DFT results

| compound | symmetry | system | method | remark | result | measured |
|---|---|---|---|---|---|---|
| W | Im-3m | (111) surface, 7.3 Å film | DFT (PBEsol) | - | E_vac − E_F 4.37 eV | work function 4.3 eV (single crystal, (111) face, thermionic emission) |
| ordered In0.25Ga0.75Se0.5S0.5 | No. 156 | S-site Cl (Cl(S)) (next to 3 In), 1 out of 8 | DFT-LDA | doubtful | calculated largest energy gap near the Fermi level 0.646 eV | - |
| delta′-dititanium nitride | - | - | DFT (PBEsol) | - | formation energy from the elements -1.48 eV per atom | Ti2N (P42/mnm): formation enthalpy -1.373 eV/atom (handbook value quoted as experimental) |
| SnS2 | Fd-3m | neutral H interstitial, 24-atom cell, S-rich | DFT (PBEsol) | - | E_f 0.46 eV | - |
| Sb2MnFeO6 | No. 146 | - | r2SCAN meta-GGA | not the ground state | magnetic moment per atom 0.79 μ_B/atom | - |
| wurtzite GaP | P63mc | (11-20) surface, 3.9 Å film | DFT (PBE) | - | calculated minimum direct band gap 2.048 eV | GaP (P63mc): band gap 2.19 eV (nanostructure, film, 10 K, photoluminescence excitation) |
| Heusler VCo2Sn(110) surface | - | slab thickness = 4.3 Å | DFT (PBE) | - | vertical distance between the film's topmost and bottommost nuclei 2.921 Å | - |
| rhombohedral indium sesquioxide | - | - | PBE0@PBE | - | calculated electronic band gap 3.37 eV | optical gap 3.7 eV (corundum (α)) |
| NaCl-type hafnium(IV) carbide | - | Hf-site W (W(Hf)), 25% W doping | r2SCAN meta-GGA | - | D(E) averaged from about 0.4 eV below to about 0.4 eV above E_F 0.271 states/eV per atom | - |
| Ba5Si3 | P4/ncc | neutral Si vacancy (next to 1 Si), 32-atom cell, Si-rich | DFT (PBEsol) | - | E_f 1.51 eV | - |
| HfZrNbTe6 | No. 8 | free-standing 2D crystal, 1 layer thick | PET-MAD-S 1.6 (machine-learned potential) | doubtful: it includes the strain energy of another functional's geometry | formation energy from the elements -0.81 eV per atom | - |
| In2GaAs2Sb(010) surface | No. 44 | slab thickness = 6.5 Å | HSE03 | - | E_vac − E_VBM 4.76 eV | - |
| β-trisilicon tetranitride(0001) surface | - | slab thickness = 4.4 Å | r2SCAN meta-GGA | - | electron affinity 4.44 eV | Si3N4 (amorphous): electron affinity 2 eV |
| WIrO4 | No. 65 | - | DFT (PBEsol) | - | bulk modulus K 293 GPa | - |
| ScInN2 | C2/m | (010) surface, 8.1 Å film | vdW-DF-cx | - | E_vac − E_F 4.05 eV | - |
| Sn4SeSO6 | No. 160 | - | MACE-MPA-0 (machine-learned potential) | - | Hill-averaged shear modulus G_H 35.32 GPa; Young's modulus (Voigt–Reuss–Hill average) 90.77 GPa; highest phonon frequency at q = 0 for the cell used in the calculation 488.5 cm⁻¹; ΔE_mix vs. R-3m Sn2SO3 and R-3m Sn2SeO3 -2.109 meV per atom; Poisson's ratio from the Hill-averaged bulk and shear moduli 0.285; longitudinal wave velocity of the polycrystalline aggregate 4.654 km s⁻¹ | - |